Relaxed structures from a DFT study of vanadium (V, which isn't a vacancy) on Al's site in LaAlO3 (R-3c)

They can include metastable forms and reference structures, such as a clean host or a free molecule. Learned potentials proposed many of the starting structures, and made any amorphous part.

A periodic cell (Al39La40O120V, charge -1, atomic moments summing to 2.7 μB), relaxed in r2SCAN:
200
Lattice="-2.6844 -4.6495 13.1107 8.0532 7.7492 8.7405 -13.4219 1.5498 4.3702" pbc="T T T"
V 0 0 0
La 0.001 0 3.235
La -5.372 0.003 3.279
O -2.886 -0.016 3.323
O -1.268 2.183 3.282
O 1.429 2.503 3.32
Al -8.044 1.553 4.37
Al -2.688 1.552 4.374
La -2.678 -1.547 5.465
O -6.788 0.633 5.466
O -1.423 0.64 5.467
O -9.459 0.919 5.466
O -4.113 0.942 5.478
O 1.263 0.917 5.47
O -7.877 3.101 5.466
La -5.366 3.102 5.464
O -2.518 3.107 5.46
La 0 3.095 5.462
O 2.862 3.094 5.481
Al -5.366 0.004 6.556
Al 0 0 6.551
Al -2.684 4.65 6.555
Al 2.686 4.649 6.557
O -6.62 -0.923 7.648
O -1.261 -0.913 7.643
O -3.935 -0.621 7.632
O -0.163 1.55 7.65
La -8.055 1.559 7.646
La -2.684 1.551 7.645
O -9.314 3.736 7.648
O -3.948 3.726 7.638
O 1.42 3.733 7.647
O -9.295 -0.621 7.657
O -10.896 1.554 7.659
O -5.543 1.551 7.657
O -6.632 4.02 7.653
O -1.264 4.012 7.651
O 4.104 4.022 7.656
La 5.384 6.209 7.663
Al -8.053 -1.55 8.74
Al -2.688 -1.544 8.735
Al -10.738 3.103 8.746
Al -5.367 3.102 8.74
Al -0.001 3.099 8.74
O -1.425 -2.455 9.822
O -4.138 -2.157 9.794
O -13.261 -0.001 9.834
La -10.746 0.002 9.834
O -7.88 0 9.838
La -5.368 0.008 9.832
O -2.521 0.006 9.829
La -0.006 0.002 9.832
O -9.473 2.179 9.832
O -4.106 2.183 9.829
O 1.261 2.185 9.832
O -6.792 2.473 9.84
O -1.421 2.466 9.834
La -8.059 4.647 9.835
O -5.186 4.643 9.824
La -2.68 4.65 9.835
O 0.161 4.649 9.83
La 2.68 4.645 9.832
O -1.427 6.83 9.835
O 1.243 7.122 9.827
O 3.899 6.817 9.853
O 6.521 7.113 9.904
Al -5.396 -3.079 10.903
Al -2.684 1.548 10.925
Al 2.685 1.55 10.926
Al -8.056 1.55 10.929
Al -5.373 6.166 10.903
Al -0.003 6.2 10.926
Al 5.338 6.186 10.948
O -4.008 -3.64 11.955
O -10.908 -1.556 12.025
La -2.684 -1.567 12.03
La -8.062 -1.549 12.019
O -5.575 -1.516 11.996
O -0.161 -1.539 12.019
O -9.319 0.623 12.014
O -3.948 0.635 12.014
O 1.427 0.633 12.011
O -11.997 0.916 12.014
O -6.636 0.938 12.028
O -1.257 0.922 12.017
La -10.742 3.099 12.019
O -8.244 3.09 12.027
La -5.365 3.097 12.021
O -2.847 3.094 12.018
La 0.001 3.097 12.021
O 2.515 3.095 12.024
O -6.642 5.23 11.992
O -1.254 5.274 12.015
O 4.107 5.261 12.021
O -3.937 5.551 12.02
O 1.425 5.565 12.015
O -5.585 7.646 11.96
O -0.162 7.747 12.022
La -2.7 7.758 12.031
Al -10.74 0.001 13.111
Al -5.377 0.007 13.108
Al 0.005 0.007 13.111
Al -8.058 4.643 13.11
Al -2.676 4.643 13.113
Al 2.687 4.648 13.111
O -7.891 -3.097 14.199
La -5.353 -3.108 14.19
O -9.479 -0.915 14.206
O -4.116 -0.901 14.201
O -12.161 -0.611 14.2
O -6.799 -0.624 14.206
O -1.411 -0.58 14.23
O -10.568 1.555 14.197
La -8.055 1.552 14.201
O -5.207 1.555 14.203
La -2.688 1.554 14.2
O 0.191 1.56 14.194
La 2.689 1.551 14.203
O -6.796 3.728 14.204
O -1.417 3.712 14.193
O 3.944 3.733 14.207
O -9.48 4.017 14.21
O -4.105 4.015 14.207
O 1.265 4.027 14.207
O -7.892 6.188 14.202
La -5.368 6.217 14.191
O -2.478 6.166 14.225
La 0.007 6.2 14.201
O 2.855 6.206 14.196
O -2.468 -2.996 14.261
O -4.045 8.29 14.265
Al -8.05 -1.551 15.296
Al -13.391 -1.536 15.273
Al -2.68 -1.517 15.318
Al -5.369 3.102 15.296
Al 0.003 3.099 15.292
Al -2.657 7.729 15.318
O -14.574 -2.463 16.317
O -9.297 -2.472 16.394
O -11.952 -2.168 16.369
O -6.626 -2.18 16.386
La -10.733 0.005 16.389
O -8.214 0 16.392
La -5.373 0 16.386
O -2.867 0.007 16.397
La 0.006 0.003 16.387
O -6.632 2.184 16.387
O -1.261 2.177 16.381
O -9.314 2.465 16.389
O -3.947 2.467 16.392
O 1.42 2.471 16.389
La -8.048 4.649 16.389
O -5.532 4.644 16.393
La -2.685 4.642 16.389
La 2.693 4.646 16.388
O -0.174 4.65 16.383
O 5.208 4.651 16.387
O -3.915 6.806 16.428
O -6.629 7.105 16.399
Al -2.686 1.548 17.481
Al 2.685 1.547 17.475
Al -8.052 1.551 17.481
Al -5.365 6.194 17.486
La -13.437 -1.56 18.559
O -12.158 0.627 18.565
O -6.789 0.638 18.57
O -1.421 0.629 18.568
O -9.473 0.917 18.574
O -4.105 0.924 18.584
O 1.262 0.914 18.573
O -7.891 3.1 18.571
La -5.369 3.099 18.577
O -2.51 3.099 18.565
La 0.002 3.09 18.575
O 2.843 3.096 18.562
O -4.118 5.271 18.589
O 1.241 5.271 18.564
O -6.793 5.563 18.578
O -1.433 5.573 18.573
Al -10.739 0.001 19.664
Al -8.053 4.65 19.671
Al -2.688 4.645 19.666
O -10.915 1.556 20.741
O -3.94 3.708 20.744
O -5.535 1.542 20.761
La -2.686 1.547 20.759
O -0.176 1.548 20.755
La -8.054 1.555 20.76
O -9.317 3.733 20.751
O 1.406 3.731 20.755
O -6.63 4.01 20.754
O -1.265 4.016 20.755
La -5.375 6.197 20.756
Al -5.365 3.098 21.847
Al -0.009 3.097 21.851
O -9.482 2.147 22.902
O -6.785 2.467 22.939
La -2.681 4.647 22.943
O -5.167 4.665 22.898
La -8.053 4.65 22.985

A periodic cell (Al39La40O120V, charge +1, atomic moments summing to 0.9 μB), relaxed in r2SCAN:
200
Lattice="-2.6844 -4.6495 13.1107 8.0532 7.7492 8.7405 -13.4219 1.5498 4.3702" pbc="T T T"
V 0 0 0
La -5.38 0 3.286
O -2.861 -0.007 3.297
La -0.014 0.006 3.326
O -1.266 2.179 3.271
O 1.419 2.472 3.283
Al -8.055 1.553 4.369
Al -2.691 1.55 4.378
La -2.692 -1.553 5.473
O -6.801 0.638 5.469
O -1.422 0.636 5.464
O -9.497 0.92 5.453
O -4.11 0.921 5.475
O 1.258 0.914 5.461
O -7.902 3.103 5.463
La -5.37 3.102 5.466
O -2.521 3.102 5.459
La -0.005 3.107 5.471
O 2.845 3.099 5.46
Al -10.72 -0.008 6.568
Al -5.371 -0.001 6.559
Al -0.001 0.001 6.562
Al -2.685 4.65 6.555
Al 2.68 4.644 6.554
O -6.63 -0.918 7.649
O -1.262 -0.917 7.649
O -9.313 -0.634 7.647
La -2.687 1.549 7.648
O -10.917 1.551 7.631
O -9.321 3.735 7.641
O -3.947 3.73 7.642
O 1.418 3.736 7.644
O -6.634 4.007 7.649
O -1.264 4.012 7.65
O 4.1 4.002 7.648
La 5.328 6.167 7.639
O -3.949 -0.643 7.655
O -5.533 1.544 7.654
O -0.162 1.548 7.651
La -8.047 1.551 7.653
Al -2.681 -1.551 8.745
Al -8.053 -1.55 8.741
Al -10.742 3.101 8.738
Al -5.367 3.095 8.739
Al 0 3.099 8.739
O -1.418 -2.464 9.84
O -13.263 0.006 9.825
La -10.737 -0.001 9.838
O -7.89 -0.001 9.831
La -5.371 0.001 9.83
O -2.522 -0.001 9.838
La 0.008 0.009 9.83
O -9.478 2.182 9.824
O -4.104 2.184 9.832
O 1.265 2.19 9.832
O -6.789 2.464 9.838
O -1.419 2.463 9.836
La -8.058 4.64 9.83
O -5.2 4.643 9.824
La -2.68 4.644 9.824
O 0.158 4.649 9.832
La 2.677 4.643 9.837
O -1.42 6.838 9.833
O 3.94 6.832 9.841
O 1.262 7.112 9.83
O -4.098 -2.191 9.851
O 6.597 7.135 9.867
Al -5.385 -3.092 10.914
Al -8.055 1.546 10.924
Al 2.685 1.55 10.926
Al -2.683 1.557 10.924
Al -5.371 6.173 10.909
Al 0.006 6.196 10.921
Al 5.345 6.189 10.944
O -3.925 -3.739 12.032
O -10.897 -1.554 12.021
O -5.519 -1.563 12.027
O -0.162 -1.554 12.028
La -13.415 -1.548 12.009
La -8.057 -1.546 12.015
La -2.668 -1.492 12.012
O -9.317 0.63 12.011
O -3.948 0.64 12.017
O 1.419 0.633 12.012
O -11.999 0.911 12.014
O -6.632 0.902 12.019
O -1.266 0.908 12.019
La -10.738 3.1 12.017
O -8.22 3.087 12.024
La -5.369 3.085 12.014
O -2.843 3.101 12.018
La 0.001 3.102 12.02
O 2.52 3.095 12.024
O -6.636 5.263 12.006
O -1.267 5.293 12.014
O 4.101 5.272 12.02
O -3.954 5.563 12.018
O 1.42 5.559 12.019
O -5.564 7.708 12.016
La -2.643 7.722 11.986
O -0.155 7.748 12.018
Al -10.734 0.003 13.108
Al -5.367 -0.002 13.114
Al 0.004 0.01 13.114
Al -8.057 4.639 13.108
Al 2.682 4.646 13.114
Al -2.685 4.652 13.108
La -10.726 -3.1 14.195
O -7.898 -3.099 14.204
La -5.409 -3.073 14.236
O -2.489 -3.059 14.206
O -9.472 -0.91 14.202
O -4.099 -0.913 14.204
O -12.154 -0.623 14.202
O -6.786 -0.644 14.207
O -1.416 -0.614 14.217
La -8.055 1.548 14.201
O -5.209 1.548 14.204
O -10.573 1.554 14.198
La -2.682 1.564 14.208
O 0.168 1.562 14.198
La 2.685 1.55 14.206
O -6.786 3.741 14.203
O -1.42 3.748 14.203
O 3.946 3.738 14.208
O -9.472 4.016 14.21
O -4.104 4.009 14.204
O 1.264 4.019 14.212
La -5.384 6.142 14.21
O -7.89 6.203 14.195
O -2.533 6.212 14.195
La 0.005 6.194 14.207
O 2.845 6.203 14.2
O -4.127 8.388 14.19
Al -13.398 -1.54 15.278
Al -8.059 -1.546 15.3
Al -2.682 -1.524 15.313
Al -5.37 3.093 15.298
Al 0.002 3.103 15.298
O -14.649 -2.486 16.355
O -9.315 -2.462 16.392
O -11.993 -2.183 16.381
O -6.632 -2.188 16.388
La -10.73 0.008 16.386
O -8.211 0.001 16.39
La -5.374 0.007 16.397
O -2.853 0.006 16.398
La 0.005 0.008 16.393
O -6.634 2.187 16.386
O -1.263 2.186 16.384
O -9.318 2.459 16.39
O -3.949 2.466 16.39
O 1.425 2.468 16.398
La -8.061 4.64 16.392
La -2.683 4.647 16.391
O 5.21 4.644 16.397
O -5.531 4.651 16.384
O -0.163 4.65 16.391
La 2.684 4.651 16.385
O -3.954 6.84 16.371
O -6.635 7.113 16.383
Al 2.689 1.548 17.484
Al -8.053 1.55 17.482
Al -2.686 1.554 17.483
Al -5.371 6.201 17.477
La -13.382 -1.518 18.583
O -12.153 0.647 18.574
O -6.789 0.638 18.572
O -1.419 0.642 18.573
O -9.472 0.913 18.578
O -4.106 0.919 18.579
O 1.267 0.914 18.581
O -7.891 3.101 18.572
La -5.366 3.101 18.574
O -2.52 3.105 18.568
La -0.006 3.098 18.57
O 2.865 3.098 18.59
O -4.104 5.292 18.567
O 1.261 5.283 18.574
O -6.791 5.566 18.573
O -1.422 5.567 18.573
Al -10.733 0.005 19.669
Al -8.051 4.649 19.66
Al -2.681 4.65 19.663
O -3.942 3.729 20.747
La -8.05 1.543 20.752
O -5.531 1.548 20.763
La -2.683 1.548 20.756
O -0.151 1.547 20.759
O -10.897 1.55 20.762
O -9.311 3.735 20.761
O 1.444 3.73 20.769
O -6.631 4.013 20.758
O -1.252 4.012 20.753
Al -5.362 3.099 21.843
Al 0.002 3.096 21.853
O -9.472 2.177 22.94
La -8.038 4.643 22.895
O -5.191 4.656 22.925
O -6.787 2.47 22.951

A periodic cell (Al15La16O48V, atomic moments summing to 1.8 μB), relaxed in r2SCAN with forces of up to 0.22 eV/Å left:
80
Lattice="-5.3688 3.0997 8.7405 -5.3688 -3.0997 -8.7405 0 -6.1993 8.7405" pbc="T T T"
La -5.377 -3.089 -5.442
Al -2.692 -1.557 -4.354
O -6.687 -2.452 -3.381
O -5.195 -4.687 -3.213
O -4.002 -2.276 -3.185
Al -5.372 -3.105 -2.171
O -6.749 -3.934 -1.155
La -5.382 -6.186 -1.076
La -8.05 -1.566 -1.084
La -2.704 -1.565 -1.079
O -5.561 -1.525 -1.125
O -4.061 -3.758 -0.957
Al -2.692 -4.656 0.016
Al -5.376 -0.006 0.016
V -0.007 -0.005 0.014
O -6.69 -5.56 0.977
O -9.353 -0.987 1
O -4.026 -0.916 1.003
La -5.373 -3.109 1.11
O -2.483 -3.123 1.132
O -5.123 -7.714 1.218
O -3.999 -5.322 1.214
O -7.853 -3.156 1.169
O -6.7 -0.716 1.172
O -1.379 -0.696 1.231
Al -5.372 -6.177 2.222
Al -8.046 -1.566 2.212
Al -2.709 -1.565 2.216
O -6.753 -7.044 3.213
O -9.415 -2.403 3.233
O -4.051 -2.42 3.218
O -8.269 0.039 3.227
La -8.074 -4.656 3.296
La -2.685 -4.65 3.302
O -5.595 -4.615 3.255
La -5.381 -0.004 3.283
O -2.897 0.016 3.269
O -6.728 -2.182 3.414
O -1.363 -2.2 3.404
O -4.055 -6.815 3.452
Al -5.376 -3.106 4.386
Al -0.008 -3.106 4.387
Al -2.691 1.544 4.386
O -6.693 0.603 5.316
O -9.387 -4.01 5.366
O -4.025 -4.03 5.359
O -7.852 -6.226 5.502
La -5.368 -6.211 5.489
O -2.481 -6.25 5.542
O -1.336 -3.812 5.54
La -8.072 -1.554 5.472
O -5.157 -1.598 5.52
La -2.676 -1.56 5.471
O -6.703 -3.787 5.555
O -3.997 0.831 5.56
Al -5.38 -0.035 6.549
Al -8.042 -4.646 6.557
Al -2.707 -4.645 6.56
O -9.374 -5.514 7.539
O -4.05 -5.497 7.601
O -8.269 -3.088 7.638
O -2.899 -3.053 7.599
O -6.753 -0.891 7.558
O -5.629 1.502 7.552
La -5.377 -3.105 7.669
O -6.722 -5.295 7.768
O -1.401 -5.226 7.773
O -4.06 -0.651 7.793
Al -2.692 -1.557 8.757
O -6.693 -2.455 9.733
La -8.049 -4.65 9.843
La -5.372 -0.028 9.848
O -5.192 -4.688 9.899
La -2.702 -4.638 9.857
O -4.004 -2.277 9.927
Al -5.379 -3.106 10.943
O -6.751 -3.936 11.955
O -5.558 -1.525 11.987
O -4.065 -3.76 12.155
La -5.372 -3.123 14.218

A periodic cell (Al39La40O120V, atomic moments summing to 1.8 μB), relaxed in r2SCAN:
200
Lattice="-2.6844 -4.6495 13.1107 8.0532 7.7492 8.7405 -13.4219 1.5498 4.3702" pbc="T T T"
V 0 0.001 0
La -5.378 0.003 3.281
O -2.89 0.004 3.287
La -0.005 0.014 3.287
O -1.303 2.203 3.251
O 1.393 2.502 3.359
Al -8.052 1.552 4.371
Al -2.688 1.552 4.377
O -6.752 0.636 5.415
O -1.385 0.636 5.42
La -2.68 -1.548 5.466
O -9.437 0.9 5.498
O -4.072 0.913 5.509
O 1.298 0.899 5.499
O -7.867 3.092 5.478
La -5.366 3.102 5.466
O -2.501 3.096 5.474
La 0.002 3.101 5.468
O 2.88 3.084 5.492
Al -5.368 0.002 6.556
Al 0 -0.001 6.558
Al -2.684 4.65 6.555
Al 2.685 4.646 6.556
O -6.666 -0.902 7.611
O -1.3 -0.899 7.613
La -2.686 1.549 7.649
O -10.931 1.568 7.629
O -5.559 1.559 7.639
O -0.181 1.557 7.638
O -9.349 3.749 7.615
O -3.978 3.743 7.612
O 1.389 3.749 7.617
La 5.357 6.189 7.642
O -9.348 -0.623 7.705
O -3.982 -0.631 7.694
La -8.053 1.553 7.65
O -6.665 4.021 7.694
O -1.295 4.016 7.691
O 4.074 4.023 7.697
Al -2.683 -1.55 8.743
Al -8.053 -1.549 8.74
Al -10.737 3.104 8.746
Al -5.366 3.098 8.739
Al 0.001 3.099 8.741
O -1.383 -2.467 9.783
O -13.239 -0.007 9.844
La -10.738 0 9.835
O -7.859 -0.012 9.85
La -5.365 0 9.832
O -2.497 -0.01 9.85
La 0.003 0.002 9.835
O -9.439 2.174 9.782
O -4.071 2.176 9.786
O 1.295 2.184 9.792
La -8.054 4.641 9.83
O -5.167 4.63 9.839
La -2.673 4.647 9.83
O 0.183 4.641 9.844
La 2.685 4.646 9.83
O -1.384 6.833 9.786
O 3.974 6.829 9.791
O -4.077 -2.193 9.861
O -6.757 2.454 9.87
O -1.387 2.451 9.863
O 1.297 7.099 9.866
O 6.625 7.108 9.914
Al -5.385 -3.087 10.914
Al -8.055 1.548 10.927
Al -2.682 1.553 10.924
Al 2.685 1.55 10.926
Al -5.372 6.171 10.904
Al 0.004 6.198 10.923
Al 5.351 6.191 10.94
O -5.609 7.679 11.95
O -10.927 -1.546 12.011
La -8.063 -1.548 12.014
O -5.577 -1.522 11.994
La -2.686 -1.527 12.027
O -0.192 -1.538 12.01
O -9.354 0.64 11.979
O 1.39 0.645 11.98
O -3.98 0.653 11.988
La -10.744 3.1 12.021
O -8.259 3.098 12.011
La -5.37 3.093 12.017
O -2.867 3.107 12.003
La -0.002 3.103 12.019
O 2.497 3.104 12.012
O -6.669 5.254 11.966
O -1.295 5.303 11.983
O 4.068 5.288 11.981
La -2.673 7.731 12.005
O -0.183 7.757 12.006
O -4.017 -3.672 12.057
O -12.037 0.913 12.064
O -6.67 0.928 12.072
O -1.293 0.922 12.062
O -3.975 5.562 12.062
O 1.386 5.565 12.062
Al -10.737 0.001 13.111
Al -5.374 0.005 13.112
Al 0.004 0.008 13.114
Al -8.056 4.642 13.107
Al -2.679 4.645 13.109
Al 2.685 4.65 13.11
O -1.383 3.721 14.149
La -10.728 -3.102 14.201
O -7.87 -3.107 14.215
La -5.381 -3.081 14.215
O -9.439 -0.914 14.158
O -4.078 -0.911 14.158
O -6.757 -0.653 14.238
O -12.12 -0.638 14.24
O -10.55 1.546 14.209
La -8.05 1.549 14.202
O -5.186 1.543 14.218
La -2.682 1.557 14.205
O 0.206 1.552 14.21
La 2.692 1.551 14.201
O -6.759 3.729 14.159
O 3.984 3.737 14.157
O -9.443 4.006 14.241
O -4.073 3.997 14.233
O 1.301 4.011 14.242
O -7.861 6.188 14.21
La -5.368 6.177 14.194
O -2.476 6.172 14.227
La 0.011 6.198 14.204
O 2.874 6.196 14.21
O -4.036 8.323 14.164
O -2.443 -3.029 14.271
O -1.384 -0.603 14.255
Al -13.404 -1.541 15.281
Al -8.057 -1.547 15.298
Al -2.68 -1.521 15.317
Al -5.371 3.098 15.297
Al 0.002 3.102 15.294
Al -2.668 7.737 15.307
O -14.678 -2.458 16.307
O -9.349 -2.449 16.355
O -12.027 -2.178 16.43
O -6.669 -2.183 16.434
La -10.736 0.003 16.391
O -8.235 0.01 16.377
La -5.378 0.004 16.391
O -2.885 0.02 16.381
La 0.001 0.008 16.39
O -6.665 2.199 16.358
O -1.295 2.196 16.352
O -9.348 2.466 16.43
O -3.981 2.474 16.435
O 1.387 2.477 16.439
La -8.056 4.648 16.385
La -2.689 4.649 16.388
O -5.556 4.66 16.371
O -0.194 4.662 16.371
La 2.686 4.651 16.385
O 5.187 4.657 16.377
O -3.976 6.843 16.359
O -6.67 7.118 16.438
Al 2.685 1.547 17.475
Al -8.053 1.551 17.48
Al -2.686 1.552 17.481
Al -5.369 6.2 17.478
O -12.125 0.628 18.524
O -6.757 0.635 18.53
O -1.387 0.63 18.528
O -4.071 5.282 18.527
O 1.295 5.273 18.516
La -13.41 -1.538 18.58
O -9.441 0.902 18.604
O -4.073 0.908 18.609
O 1.297 0.902 18.606
O -7.871 3.093 18.583
La -5.365 3.1 18.57
O -2.494 3.092 18.582
La 0.001 3.099 18.572
O 2.879 3.083 18.591
O -6.753 5.55 18.608
O -1.387 5.553 18.61
Al -10.737 0.004 19.665
Al -2.685 4.648 19.665
Al -8.053 4.651 19.663
O -10.932 1.566 20.729
O -5.551 1.554 20.747
O -0.185 1.558 20.743
O -3.981 3.738 20.712
O -9.35 3.751 20.722
O 1.384 3.751 20.724
La -8.054 1.549 20.753
La -2.686 1.55 20.755
O -6.667 4.014 20.8
O -1.301 4.015 20.806
La -5.374 6.2 20.756
Al -5.364 3.098 21.844
Al -0.001 3.098 21.85
O -9.445 2.148 22.862
La -8.047 4.637 22.933
O -5.163 4.646 22.934
O -6.75 2.447 22.97

A periodic cell (Al15La16O48V, atomic moments summing to 1.8 μB), relaxed in r2SCAN with forces of up to 0.22 eV/Å left:
80
Lattice="-5.3688 3.0997 8.7405 -5.3688 -3.0997 -8.7405 0 -6.1993 8.7405" pbc="T T T"
La -5.376 -3.106 -5.452
Al -2.695 -1.556 -4.372
O -5.416 -4.588 -3.374
O -4.152 -2.222 -3.341
O -6.833 -2.309 -3.124
Al -5.378 -3.108 -2.19
O -3.926 -3.899 -1.245
La -5.393 -6.196 -1.1
La -8.045 -1.582 -1.088
La -2.704 -1.549 -1.103
O -6.605 -3.997 -1.036
O -5.339 -1.625 -1.001
Al -2.695 -4.657 -0.001
Al -5.378 -0.008 0.001
V -0.007 -0.008 0.001
O -5.425 -7.622 1.002
O -4.152 -5.296 1.039
O -8.095 -3.046 0.999
O -2.73 -3.035 0.991
O -6.847 -0.661 1.018
O -1.55 -0.655 1.037
La -5.38 -3.105 1.086
O -6.835 -5.402 1.246
O -4.179 -0.778 1.262
O -9.495 -0.811 1.352
Al -5.378 -6.186 2.197
Al -8.042 -1.574 2.208
Al -2.711 -1.564 2.197
O -3.922 -7.015 3.115
O -6.582 -2.351 3.113
O -1.212 -2.338 3.1
O -6.607 -7.101 3.335
La -8.061 -4.659 3.274
La -2.694 -4.667 3.277
O -3.903 -2.469 3.348
La -5.379 -0.003 3.279
O -5.342 -4.729 3.384
O -9.255 -2.478 3.378
O -7.994 -0.084 3.395
O -2.662 -0.082 3.384
Al -5.379 -3.107 4.37
Al -0.011 -3.107 4.369
Al -2.694 1.542 4.37
O -2.762 -6.131 5.344
O -8.093 -6.133 5.356
O -6.854 -3.749 5.392
O -1.508 -3.731 5.358
O -5.415 -1.485 5.355
O -4.154 0.889 5.402
La -5.372 -6.214 5.457
La -8.067 -1.554 5.467
La -2.698 -1.549 5.464
O -9.547 -3.878 5.635
O -4.179 -3.86 5.631
O -6.836 0.798 5.62
Al -8.048 -4.649 6.542
Al -2.718 -4.641 6.53
Al -5.38 -0.028 6.542
O -1.266 -5.4 7.389
O -6.579 -5.439 7.478
O -3.923 -0.813 7.492
O -9.205 -5.561 7.703
O -3.912 -5.551 7.722
O -8.032 -3.181 7.75
O -2.664 -3.167 7.742
La -5.387 -3.103 7.657
O -6.608 -0.913 7.7
O -5.332 1.41 7.737
Al -2.694 -1.557 8.741
O -5.419 -4.588 9.739
La -8.053 -4.658 9.841
La -2.713 -4.644 9.829
O -4.153 -2.219 9.776
La -5.362 -0.019 9.834
O -6.833 -2.311 9.986
Al -5.382 -3.107 10.928
O -3.925 -3.903 11.864
O -6.605 -3.996 12.079
O -5.344 -1.625 12.111
La -5.386 -3.104 14.193

A periodic cell (Al39La40O120V, atomic moments summing to 1.8 μB), relaxed in r2SCAN:
200
Lattice="-2.6844 -4.6495 13.1107 8.0532 7.7492 8.7405 -13.4219 1.5498 4.3702" pbc="T T T"
V 0 0 0
O 1.455 2.41 3.203
La -5.373 -0.003 3.284
La -0.008 -0.008 3.292
O -1.237 2.156 3.295
O -2.821 -0.05 3.364
Al -2.69 1.549 4.375
Al -8.048 1.555 4.367
O -9.508 0.944 5.434
O 1.23 0.936 5.441
O -2.573 3.141 5.406
O 2.784 3.141 5.404
La -2.69 -1.547 5.467
O -6.827 0.69 5.545
O -1.454 0.689 5.539
O -4.144 0.953 5.455
La -5.374 3.107 5.461
La -0.003 3.102 5.467
Al -5.37 0.002 6.558
Al 0 0.001 6.556
Al -2.684 4.649 6.555
Al 2.681 4.647 6.554
O -9.273 -0.696 7.562
O -3.909 -0.684 7.563
La -2.683 1.548 7.646
La -8.052 1.551 7.648
O 4.129 3.95 7.575
O -6.605 3.954 7.574
O -1.237 3.959 7.578
O -6.596 -0.941 7.673
O -1.232 -0.933 7.666
O -10.834 1.503 7.713
O -5.479 1.507 7.713
O -0.108 1.512 7.701
O -9.29 3.718 7.664
O -3.923 3.712 7.661
O 1.444 3.715 7.663
O 2.58 6.156 7.702
La 5.356 6.184 7.659
Al -8.054 -1.55 8.74
Al -2.687 -1.544 8.735
Al -10.739 3.099 8.739
Al -5.371 3.099 8.739
Al -0.002 3.099 8.739
O -4.151 -2.147 9.794
O -13.318 0.039 9.777
La -10.739 0.006 9.835
O -7.955 0.046 9.769
La -5.376 0.009 9.831
O -2.582 0.043 9.775
La -0.004 0.009 9.829
O -6.818 2.49 9.822
O -1.448 2.485 9.817
La 2.675 4.645 9.836
La -8.061 4.65 9.832
O -5.262 4.691 9.763
La -2.686 4.651 9.83
O 0.105 4.685 9.778
O 1.216 7.136 9.802
O -1.454 -2.403 9.903
O -4.134 2.249 9.909
O 1.234 2.239 9.902
O -9.505 2.25 9.914
O -1.459 6.884 9.908
O 3.873 6.87 9.929
O 6.499 7.139 9.858
Al -5.383 -3.088 10.912
Al -8.055 1.549 10.927
Al 2.684 1.55 10.926
Al -2.684 1.554 10.924
Al -5.372 6.178 10.912
Al -0.002 6.198 10.921
Al 5.339 6.188 10.944
O -3.924 -3.758 11.885
O -11.966 0.864 11.94
O -6.604 0.852 11.941
O -1.235 0.856 11.939
O -3.919 5.495 11.937
O 1.451 5.511 11.941
La -8.051 -1.552 12.021
La -2.671 -1.53 12.006
O -9.289 0.609 12.035
O -3.921 0.618 12.034
O 1.449 0.621 12.033
La -10.735 3.096 12.02
La -5.368 3.089 12.02
La 0.002 3.099 12.018
O -6.611 5.237 12.024
O 4.135 5.247 12.047
O -1.233 5.265 12.037
La -2.67 7.741 12.009
O -10.844 -1.592 12.076
O -5.473 -1.589 12.078
O -0.098 -1.578 12.072
O -8.164 3.047 12.086
O -2.784 3.056 12.079
O 2.574 3.059 12.074
O -5.496 7.647 12.069
O -0.104 7.711 12.072
Al -10.736 0.002 13.11
Al -5.37 0 13.112
Al 0.003 0.01 13.11
Al -8.057 4.64 13.111
Al 2.682 4.648 13.111
Al -2.684 4.65 13.109
O -7.95 -3.061 14.149
O -10.628 1.59 14.147
O -5.27 1.594 14.141
O 0.11 1.603 14.135
O -7.956 6.227 14.149
O -2.581 6.239 14.143
O 2.79 6.242 14.145
La -10.734 -3.096 14.197
La -5.384 -3.092 14.211
O -2.557 -2.997 14.151
O -12.189 -0.598 14.174
O -6.821 -0.616 14.184
O -1.443 -0.588 14.196
La -8.055 1.551 14.204
La -2.686 1.56 14.201
La 2.68 1.554 14.201
O -9.503 4.028 14.188
O -4.133 4.032 14.187
O 1.235 4.04 14.186
La -5.383 6.18 14.215
La -0.003 6.201 14.2
O -9.505 -0.861 14.28
O -4.135 -0.846 14.284
O -6.819 3.794 14.282
O -1.451 3.798 14.28
O 3.913 3.785 14.281
O -4.13 8.408 14.336
Al -13.393 -1.538 15.277
Al -8.052 -1.549 15.3
Al -2.682 -1.528 15.309
Al -5.37 3.095 15.298
Al 0.001 3.1 15.294
Al -2.67 7.738 15.308
O -11.927 -2.22 16.292
O -6.595 -2.235 16.313
O -9.288 2.41 16.319
O -3.92 2.401 16.312
O 1.451 2.399 16.307
O -6.6 7.053 16.318
O -14.553 -2.489 16.363
O -9.27 -2.486 16.419
La -10.729 0.004 16.386
O -8.159 -0.036 16.444
La -5.368 -0.003 16.392
La 0.007 -0.001 16.389
O -6.606 2.164 16.404
O -1.236 2.16 16.399
La -8.05 4.64 16.392
O -5.472 4.606 16.446
La -2.679 4.641 16.391
La 2.686 4.644 16.385
O 5.264 4.61 16.444
O -3.903 6.797 16.427
O -2.793 -0.042 16.458
O -0.099 4.603 16.452
Al -2.683 1.55 17.482
Al -8.052 1.55 17.482
Al 2.685 1.55 17.482
Al -5.367 6.194 17.486
O -10.633 -1.507 18.519
O -7.946 3.138 18.52
O -2.575 3.143 18.508
O 2.78 3.146 18.509
O -1.458 5.591 18.548
La -13.409 -1.534 18.561
O -12.183 0.7 18.646
O -6.817 0.69 18.643
O -1.449 0.696 18.647
O -9.498 0.935 18.558
O -4.132 0.937 18.561
O 1.236 0.932 18.557
La -5.371 3.101 18.574
La -0.003 3.1 18.572
O -6.822 5.583 18.555
O -4.145 5.333 18.658
O 1.219 5.345 18.659
Al -10.735 0.002 19.667
Al -8.054 4.649 19.665
Al -2.684 4.648 19.663
O -6.599 3.961 20.682
O -1.226 3.96 20.677
O -10.839 1.509 20.817
La -8.05 1.547 20.755
O -5.481 1.508 20.815
La -2.68 1.542 20.76
O -9.284 3.714 20.781
O -3.91 3.696 20.766
O 1.454 3.706 20.787
La -5.364 6.197 20.754
Al -5.363 3.101 21.846
Al -0.006 3.095 21.854
O -6.817 2.494 22.926
La -8.046 4.659 22.928
O -5.232 4.7 22.857
O -9.508 2.24 23.019
